First-principles data

PET-OMat-S (machine-learned potential) run on ZrNbW2N4 (Pmm2) finished: cell volume per atom = 10.8 Å^3/atom
DFT (LDA) run on GeSi3 (P3m1), -3% biaxial strain in the (0001) plane finished: cell volume per atom = 19.3 Å^3/atom
PET-OMAD-S (machine-learned potential) run on W3Al (Immm), uniaxial strain ∥ [001]: +2.4% finished: cell volume per atom = 15.5 Å^3/atom
DFT-PBEsol run on BiCu2PS2 (I4/mmm) finished: cell volume per atom = 20.2 Å^3/atom
DFT-PBE run on MgCNi3 (Pm-3m), uniaxial strain ∥ [001]: -0.8% finished: cell volume per atom = 11.1 Å^3/atom
PET-OMAD-S (machine-learned potential) run on In7AlN8 (Pm), +1% isotropic strain within the (001) plane finished: cell volume per atom = 15.0 Å^3/atom
DFT-PBEsol run on C54-TiSi2, under an applied pressure of 16 GPa finished: cell volume per atom = 12.6 Å^3/atom [measured: TiSi2 (Fddd) at ambient pressure: volume = 14.14 Å³/atom (diffraction)]
DFT-PBE run on Ag6AlBi (Pmm2), uniaxial strain ∥ [010]: +0.75% finished: cell volume per atom = 19.3 Å^3/atom
SevenNet-0+D3(BJ) (machine-learned potential) run on NaMgHCl2 (P2/m) finished: cell volume per atom = 17.4 Å^3/atom
PET-MAD-S 1.6 (machine-learned potential) run on NaLiFe2P2 (P4mm) finished: cell volume per atom = 15.1 Å^3/atom
DFT-PBEsol run on Hf2ZrSiO8 (P-4m2) finished: cell volume per atom = 10.4 Å^3/atom
SevenNet-l3i5 (machine-learned potential) run on MnSi (Pm-3m) finished: cell volume per atom = 11.2 Å^3/atom [measured: MnSi (P213): volume = 11.82 Å³/atom (diffraction)]
PET-OMat-S (machine-learned potential) run on Ti2Sn (P63/mmc) finished: cell volume per atom = 18.4 Å^3/atom [measured: volume = 17.81 Å³/atom (diffraction)]
PET-OMAD-S (machine-learned potential) run on SnGeTe2 (P4/mmm) finished: cell volume per atom = 28.3 Å^3/atom
DFT-PBEsol run on SnSiO4 (P-421m) finished: cell volume per atom = 9.9 Å^3/atom
DFT-PBE run on CdGeAs2 (Amm2), +1% isotropic strain within the (001) plane finished: cell volume per atom = 27.1 Å^3/atom
PBE+D3(BJ) run on Ta2WMoSe8 (P3m1), +0.75% uniaxial strain along [11-20] finished: cell volume per atom = 20.6 Å^3/atom
EAM (force field) run on FeCo2Pt (Pmmm) finished: cell volume per atom = 11.8 Å^3/atom
DFT-PBEsol run on Li2TaNbO6 (R-3), uniaxial strain ∥ [11-20]: -3% finished: cell volume per atom = 10.4 Å^3/atom
DFT-PBEsol run on TaP (P63mc) finished: cell volume per atom = 18.7 Å^3/atom
DFT-PBEsol run on B4NPSb2 (R3m), under an applied pressure of 1 GPa finished: cell volume per atom = 13.3 Å^3/atom
PBE+D3(BJ) run on zinc-blende CdSe (F-43m) finished: cell volume per atom = 28.7 Å^3/atom [measured: CdSe (P63mc): volume = 28.05 Å³/atom (diffraction)]
DFT-PBE run on Hf3Zr2C5 (C2/m), uniaxial strain ∥ [001]: +0.8% finished: cell volume per atom = 12.8 Å^3/atom
MACE-MPA-0 (machine-learned potential) run on Pd4GeSi (P-6m2) finished: cell volume per atom = 14.9 Å^3/atom
DFT (LDA) run on GeSSe (P3m1), +0.5% uniaxial strain along [1-100] finished: cell volume per atom = 20.0 Å^3/atom
PET-OMat-S (machine-learned potential) run on Ti4CN3 (Cmmm), +1.6% isotropic strain within the (010) plane finished: cell volume per atom = 10.0 Å^3/atom
PW91 run on Ru2RhNiAl4 (R-3m), -2% uniaxial strain along [0001] finished: cell volume per atom = 13.1 Å^3/atom
MACE-MPA-0 (machine-learned potential) run on SrAgNiAs2 (I-4m2), +1% isotropic strain within the (001) plane finished: cell volume per atom = 20.6 Å^3/atom
PET-OMat-S+D3(BJ) (machine-learned potential) run on HfPtSe4 (P2/m), +1% isotropic strain within the (100) plane finished: cell volume per atom = 22.8 Å^3/atom
vdW-DF-cx run on rock-salt RbH (Fm-3m), -0.75% isotropic strain within the (001) plane finished: cell volume per atom = 26.7 Å^3/atom [measured: unstrained RbH (Fm-3m): volume = 27.35 Å³/atom (298 K, diffraction)]
PET-OMat-S (machine-learned potential) run on Cu3In4 (I4/mmm), +1.5% isotropic strain within the (100) plane finished: cell volume per atom = 20.3 Å^3/atom
DFT-PBEsol run on antifluorite Mg2Ge (Fm-3m) finished: cell volume per atom = 21.5 Å^3/atom